DFT results

GGA-PBEsol predicts that Ba2O6SnZr (P4/mmm) has a V/N of 14.4 Å³/atom.

GGA-PBE gives Li2AuAlN2 (Pmn21) a V/N of 12.1 Å³/atom.

mBJ predicts that Pb2ZrTiO6 (P4mm) (-3% biaxial strain in the (001) plane) has a calculated energy gap of 3.10 eV.

r²SCAN predicts that O6Pb2SnTi (R3m) has a lattice constant a of 5.687 Å, a cell length c of 14.02 Å, a density of 8.586 g/cm^3 and a mean nearest-neighbour distance of 2.079 Å.

SevenNet-0 (machine-learned potential) gives Co2PdPt (C2/m) a V/N of 13.5 Å³/atom.

GGA-PBE gives NaCl-type zirconium monoarsenide a V/N of 20.5 Å³/atom. Experiment gives ZrAs (P63/mmc) a volume of 20.16 Å³/atom (diffraction).

GGA-PBE gives cubic strontium molybdenum trioxide an E_f of -2.39 eV atom⁻¹. Measurements on it find a formation enthalpy of -306 kcal/mol (298 K).

r2SCAN+D3(BJ) predicts that vulcanite CuTe (Pmmn) has a V/N of 22.4 Å³/atom. Experimentally, it has a volume of 21.37 Å³/atom (diffraction).

rev-vdW-DF2 predicts that Ge4OS3 (Pm) (uniaxial strain ∥ [010]: -2.4%) has a lattice constant a of 4.514 Å, a unit cell dimension b of 3.429 Å, a cell length c of 10.24 Å, a density of 4.226 g/cm^3, a mean nearest-neighbour distance of 2.254 Å and a shortest bond length from Ge to its first coordination sphere of 1.976 Å.

PET-OMat-S (machine-learned potential) predicts that AuCu2Sn (Pmmn) has a V/N of 16.2 Å³/atom.

GGA-PBEsol gives ordered Ba0.5Sr0.5Ti0.5Zr0.5O3 (F-43m) a V/N of 13.2 Å³/atom.

GGA-PBEsol predicts that α-lithium gallium oxide (uniaxial strain ∥ [0001]: -1.5%) has a lattice constant a of 2.921 Å, a cell length c of 14.21 Å, a density of 5.154 g/cm^3, a mean nearest-neighbour distance of 2.032 Å, a shortest bond length from Ga to its first coordination sphere of 2.002 Å and a maximum first-shell bond length around gallium of 2.002 Å. Measurements on unstrained LiGaO2 (R-3m) find a = 2.911, c = 14.466 Å (powder). Measurements on unstrained LiGaO2 (orthorhombic, class 2mm, Pna21) find a density of 4.19 g/cm³.

GGA-PBEsol predicts that BaClNSr (R3m) (remark: without LO-TO splitting) has a highest Γ-point phonon frequency of 378 1/cm.

GGA-PBE gives ordered Mg0.5Cd0.25Zn0.25O (Pm) (biaxially strained by +0.8% in the (001) plane) a calculated energy gap of 1.20 eV.

r2SCAN+rVV10 gives Cu5Mo (R-3c) (biaxially strained by +3% in the (0001) plane) a density of states within about 0.4 eV of the Fermi energy of 0.764 states/eV per atom, a strain energy of 18.98 meV/atom and a half-trace of the in-plane stress tensor (compression negative) of 7.720 GPa.

HSE06@PBE gives CdSb2 (Pna2_1) a calculated lowest direct band-gap energy E_dir of 0.981 eV.

GFN1-xTB (tight binding) gives ordered Ga0.5Al0.5P (R3m) (biaxially strained by -1.5% in the (11-20) plane) a V/N of 21.5 Å³/atom.

GGA-PBEsol predicts that ordered Cd0.75Mg0.25S0.5Se0.5 (Cmm2) has a polycrystalline transverse sound velocity of 1.861 km/s and a θD from elastic constants of 211.2 K.

HSE gives Cr2AlNbSe6 (R3) (+1.5% biaxial strain in the (0001) plane, other dimensions held) a magnetic moment per atom of 0.40 μ_B/atom.

PET-OMat-S (machine-learned potential) gives ordered Hf0.5Ti0.5O2 (Pc) (biaxially strained by -1.6% in the (001) plane) (remark: without LO-TO splitting) a highest Γ-point phonon frequency of 777 1/cm.

PET-OMAD-S+D3(BJ) (machine-learned potential) predicts that ordered InP0.4As0.4Sb0.2 (Imm2) (biaxially strained by -1.5% in the (001) plane) has a strain energy of 2.522 meV/atom and a half-trace of the in-plane stress tensor (compression negative) of -1.002 GPa.

MACE-MPA-0 (machine-learned potential) predicts that ordered Sn0.2Ge0.2Si0.6 (R3m) ((0001) in-plane biaxial strain of +2%, no out-of-plane cell relaxation) has a strain energy of 9.446 meV/atom and a half-trace of the in-plane stress tensor (compression negative) of 3.046 GPa.

PET-OMAD-S (machine-learned potential) gives a sheet of GeSe (remark: without LO-TO splitting) a highest Γ-point phonon frequency of 229 1/cm.

PW91 gives Mn2NCl (P-4m2) a magnetic moment per atom of 1.35 μ_B/atom.

GGA-PBE predicts that LiS2Sb (R-3m) has an effective mass of electrons of 0.28 m0.

rVV10 predicts that SnTe4TiZn (R3m) has a density of 5.771 g/cm^3, a mean nearest-neighbour distance of 2.813 Å, a lattice constant a of 4.169 Å, a cell length c of 42.58 Å and an average Zn-site bond length (3 nearest neighbors) of 2.573 Å.

PET-OMat-S (machine-learned potential) predicts that Au3Pd2Pt2Rh (P2/m) (remark: without LO-TO splitting) has a highest Γ-point phonon frequency of 195 1/cm.

GGA-PBEsol gives ordered SrTi0.5Hf0.5O3 (P4/mmm) a V/N of 12.9 Å³/atom.

PET-OMat-S (machine-learned potential) predicts that B8CrMo (C2/m) has a bulk modulus B0 of 256 GPa.

GGA-PBEsol predicts that AlGa2P2Sb (P3m1) has an elastic tensor component C44 of 34.96 GPa, a Poisson's ratio (Voigt–Reuss–Hill average) of 0.268, a Vickers hardness (empirical model) of 5.832 GPa, a longitudinal sound velocity vl (polycrystalline) of 5.361 km/s, a polycrystalline transverse sound velocity of 3.019 km/s and a θD from elastic constants of 352.3 K.

optB88-vdW predicts that SSeZr (P3m1) has a bulk modulus B0 of 37 GPa.

r2SCAN+rVV10 gives O9Pb3TiZr2 (Cmmm) (at a pressure of 3 GPa) a V/N of 13.3 Å³/atom.